Computed values

defect chalcopyrite HgGa₂Se₄, +1% biaxial strain in the (001) plane by TPSS => theoretical minimum direct energy gap 1.096 eV; vs experimental value: unstrained HgGa2Se4 (thiogallate, I-4): smallest direct gap = 1.95 eV (300 K, optical)
CdZn4Te5 (I-4m2), +0.5% biaxial strain in the (001) plane by LDA => theoretical minimum direct energy gap 1.107 eV
LiAg₃O₂ (Ibam), +2.25% shear strain between [010] and [001] by PBE => theoretical minimum direct energy gap 0.845 eV
w-BN (P63mc), +2% uniaxial strain along [1-100], other dimensions held by PBEsol => theoretical minimum direct energy gap 7.888 eV; vs experimental value: BN (hexagonal (layered), P63/mmc): smallest direct gap = 6.42 eV (film, 300 K, photocurrent excitation spectroscopy)
Li₄TiO₄ (Cmcm), +1% uniaxial strain along [001], other dimensions held by PBE+U => theoretical minimum direct energy gap 5.029 eV
Ti3HfO8 (Pm) by PBE => theoretical minimum direct energy gap 3.160 eV
ordered GaSb₀.₂₅P₀.₇₅ (P4̄3m) by revPBE+D3 => theoretical minimum direct energy gap 0.507 eV
ZnSiN2 (P3m1), at 9 GPa by r2SCAN => theoretical minimum direct energy gap 1.080 eV